Computed values

[DFT-HSE06] BiInSe₂S [R3m]: calculated band gap = 1.63 eV
[DFT-r2SCAN] sellaite (magnesium fluoride): volume = 10.8 Å³ per atom; vs experiment: volume = 10.87 Å³/atom (diffraction)